crystal & symmetry & system & method & remark & result & expt. \\
\hline
Zn$_3$Ni$_2$Ca & P6/mmm & - & r2SCAN & - & lattice constant a 8.913 Å; lattice constant c 4.025 Å & a = 8.981, c = 4.066 Å (single crystal, 298 K, single-crystal X-ray diffraction) \\
WPO4F & C2/c & - & PBEsol & doubtful: the cells may be in different spin or electronic states, so their differences needn't come from the stated change & lattice constant a 7.002 Å; lattice constant b 7.990 Å; lattice constant c 7.459 Å; β of the conventional cell 116.8 ° & - \\
SrPt3P & Pm & - & r2SCAN & - & lattice constant a 4.145 Å; lattice constant b 4.145 Å; lattice constant c 5.353 Å & - \\
NiPtFe$_3$Mn$_3$ & P4mm & Cr substitutional on Mn (next to 4 Fe, 4 Mn and 4 Ni), 1 in 12 & PBEsol & doubtful & lattice constant a 3.545 Å; lattice constant c 7.095 Å; mean distance from the doped site to its 12 nearest neighbours 2.475 Å; change in volume per atom 0.029 % & - \\
GaCsSe$_2$ & C2/c & - & r2SCAN & - & lattice constant a 7.764 Å; lattice constant b 12.69 Å; lattice constant c 6.196 Å & a = 7.646, b = 12.534, c = 6.163 Å (single crystal, 123 K, single-crystal X-ray diffraction, on the paper's own axes) \\
wurtzite InSb & P6$_3$mc & - & r2SCAN & - & lattice constant a 4.623 Å; lattice constant c 7.609 Å & InSb (P63mc): a = 4.571, c = 7.522 Å (nanostructure, X-ray diffraction) \\
CoAsS & P2$_1$3 & Sb substitutional on As, 1 in 8 & r2SCAN & - & lattice constant a 5.594 Å; mean distance from the doped site to its 4 nearest neighbours 2.435 Å; change in volume per atom 2.009 % & - \\
Heusler GaCo$_2$Fe & - & Ag substitutional on Ga, 1 in 8 & r2SCAN & - & lattice constant a 5.704 Å; mean distance from the doped site to its 8 nearest neighbours 2.510 Å; change in volume per atom 1.714 % & - \\